{"compound": "ThCoSi", "space_group": "I41md", "method": "DFT-r2SCAN", "mean atomic volume [Å3/atom]": 19.3}
{"compound": "Bi₄TeSe₅", "space_group": "Pm", "method": "optB86b-vdW", "mean atomic volume [Å3/atom]": 29.9}
{"compound": "NaSmSe₂", "space_group": "Fd-3m", "method": "DFT-PBE", "mean atomic volume [Å3/atom]": 27.0}
{"compound": "LiCoO₂", "space_group": "Cccm", "experiment": "LiCoO2 (R-3m): volume = 8.06 Å³/atom (diffraction)", "method": "r2SCAN+U", "mean atomic volume [Å3/atom]": 8.1}
{"compound": "LiInSe2", "space_group": "R-3m", "method": "r2SCAN+rVV10", "mean atomic volume [Å3/atom]": 21.3}
{"compound": "Mg₄Pd", "space_group": "P4/nbm", "method": "DFT-PBE", "mean atomic volume [Å3/atom]": 21.8}
{"compound": "Li₂AuBi", "space_group": "Cmcm", "experiment": "Li2AuBi (F-43m): volume = 18.38 Å³/atom (diffraction)", "method": "DFT-PBE", "mean atomic volume [Å3/atom]": 21.4}
{"compound": "YO(OH)", "space_group": "Pmn2₁", "method": "DFT-r2SCAN", "mean atomic volume [Å3/atom]": 10.8}
{"compound": "Ba₂BiO₃I", "space_group": "C2/m", "method": "r2SCAN+rVV10", "mean atomic volume [Å3/atom]": 26.5}
{"compound": "Hf₂GeO₆", "space_group": "C2/c", "method": "DFT-r2SCAN", "mean atomic volume [Å3/atom]": 10.6}
{"compound": "Zr₃Hg", "space_group": "Pm-3n", "experiment": "volume = 21.48 Å³/atom (diffraction)", "method": "DFT-r2SCAN", "mean atomic volume [Å3/atom]": 21.8}
{"compound": "Hg", "space_group": "P6/mmm", "experiment": "Hg (P21/c): volume = 45.13 Å³/atom (diffraction)", "method": "DFT-r2SCAN", "mean atomic volume [Å3/atom]": 27.1}
{"compound": "PbMnO₃", "space_group": "R-3", "method": "r2SCAN+U+rVV10", "mean atomic volume [Å3/atom]": 14.7}
{"compound": "LaPtI", "space_group": "P4/nmm", "method": "DFT-PBE", "mean atomic volume [Å3/atom]": 33.1}
{"compound": "Nd₂(O₂)₃", "space_group": "P6/m", "method": "DFT-r2SCAN", "mean atomic volume [Å3/atom]": 16.0}
{"compound": "Tm2CO", "space_group": "Fd-3m", "method": "DFT-r2SCAN", "mean atomic volume [Å3/atom]": 14.3}
{"compound": "CuTeCl", "space_group": "Pm", "method": "r2SCAN+rVV10", "mean atomic volume [Å3/atom]": 25.2}
{"compound": "CsSrCl3", "space_group": "P4/mbm", "method": "r2SCAN+rVV10", "mean atomic volume [Å3/atom]": 34.6}
{"compound": "Ge₄AsPS₄", "space_group": "C2/m", "method": "r2SCAN+rVV10", "mean atomic volume [Å3/atom]": 21.5}
{"compound": "C₆H₁₆P₂O₄", "space_group": "P-1", "experiment": "volume = 9.21 Å³/atom (294 K, diffraction)", "method": "r2SCAN+rVV10", "mean atomic volume [Å3/atom]": 8.6}
{"compound": "CaBe₄SiAs₂", "space_group": "R-3m", "method": "r2SCAN+rVV10", "mean atomic volume [Å3/atom]": 15.5}
{"compound": "RbSrBi", "space_group": "Pnma", "method": "DFT-r2SCAN", "mean atomic volume [Å3/atom]": 44.3}
{"compound": "Cs₃LaCl₆", "space_group": "R-3c", "method": "DFT-HSE06", "mean atomic volume [Å3/atom]": 43.0}
{"compound": "CaMnTeO₆", "space_group": "P312", "method": "r2SCAN+U", "mean atomic volume [Å3/atom]": 12.4}
{"compound": "Pt₂CuAl", "space_group": "P4/mmm", "method": "DFT-r2SCAN", "mean atomic volume [Å3/atom]": 13.8}
{"compound": "Ce₃HgN", "space_group": "Pm-3m", "method": "DFT-PBE", "mean atomic volume [Å3/atom]": 23.7}
{"compound": "CsFeO₂", "space_group": "I-4", "method": "r2SCAN+U", "mean atomic volume [Å3/atom]": 19.0}
{"compound": "Cs₂TaOI₅", "space_group": "I4mm", "method": "r2SCAN+rVV10", "mean atomic volume [Å3/atom]": 41.1}
{"compound": "CuVO4", "space_group": "C2/c", "method": "DFT-r2SCAN", "mean atomic volume [Å3/atom]": 14.9}
{"compound": "NaH4BO4", "space_group": "P2", "experiment": "NaH4BO4 (P21/c): volume = 8.88 Å³/atom (diffraction)", "method": "r2SCAN+rVV10", "mean atomic volume [Å3/atom]": 8.3}
{"compound": "LiCoAlO₄", "space_group": "C2/c", "method": "r2SCAN+U", "mean atomic volume [Å3/atom]": 9.0}
{"compound": "Y₂Bi₄Se₉", "space_group": "C2/m", "method": "r2SCAN+rVV10", "mean atomic volume [Å3/atom]": 29.0}